First-principles data

Calculations on Ca2PI (R-3m) (-2.4% biaxial strain in the (11-20) plane, other dimensions held) with PBEsol yield an average distance from each atom to its closest neighbor of 2.891 angstrom, a min. Ca–1NN distance of 2.776 angstrom and a d_max from Ca to its first coordination shell of 2.803 angstrom.
With HSE06, we obtain for rhombohedral Al₄C₃ (+0.8% uniaxial strain along [0001]) a calculated lowest direct band-gap energy E_dir of 2.945 eV.
With WC, we obtain for W₂Si₃ (#139) (remark: doubtful: it includes the strain energy of another functional's geometry) an E_form of -0.2 eV/atom.
Calculations on Nb₂CuRu (#123) with r2SCAN yield a calculated E_gap of 0.0 eV.
With non-SCC DFTB (tight binding), we obtain for cubic BN (-2.4% uniaxial strain along [110]) a directional harmonic mean hole mass ⟨1/mh*⟩⁻¹ of 0.612 mₑ, a strain energy of 8.195 meV/atom and a longitudinal stress in uniaxial tension (+) or compression (−) of -17.89 GPa.
With LAK, we obtain for chalcopyrite GaCuTe₂ a directional harmonic mean hole mass ⟨1/mh*⟩⁻¹ of 0.189 mₑ. In the lab, GaCuTe2 (I-42d) shows a hole mass of 0.65 m_e (powder, doped, 300 K, density-of-states mass from measured Seebeck and Hall data).
Calculations on HgBeS₂ (#160) (+3.6% uniaxial strain along [0001]) with PET-OMat-S (machine-learned potential) yield a strain energy of 9.930 meV/atom and a longitudinal stress in uniaxial tension (+) or compression (−) of 4.465 GPa.
Calculations on LiNCO (#160) with AM05 yield a calculated E_gap of 4.8 eV.